Task: estimate the r²SCAN result for the Li_{i}^{0} defect in Sn3Br2I4 (space group P-3m1) (supercell size: 36 atoms).
Answer: calculated largest energy gap near the Fermi level 1.963 eV and calculated gap between the highest occupied and lowest unoccupied levels 0.000 eV

Q: What does r2SCAN0 give for the In_{Ge} defect (site 2 of 2) in ordered Sn0.25Ge0.75O2 (space group C2) (substitution level 1/6) (remark: doubtful: the run may have ended in a false, metastable or unconverged electronic or spin state)?
A: The calculated largest energy gap near the Fermi level is 3.842 eV, the calculated gap between the highest occupied and lowest unoccupied levels is 0.000 eV and the max. atomic spin moment m_s is 0.365 μB.

Task: estimate the mTASK result for the Ir_{Al} defect in chalcopyrite CuAlSe2 (substitution level 1/10).
Answer: calculated largest energy gap near the Fermi level 1.192 eV and calculated gap between the highest occupied and lowest unoccupied levels 0.000 eV
Experimentally, undoped CuAlSe2 (chalcopyrite, I-42d) has a band gap of 2.71 eV.

Task: estimate the HSE result for the Ni_{P} defect in enargite-type Cu3PSe4 (substitution level 1/4).
Answer: calculated largest energy gap near the Fermi level 0.305 eV
In experiments on undoped Cu3PSe4 (Pmn21), the band gap is 1.35 eV (optical band gap).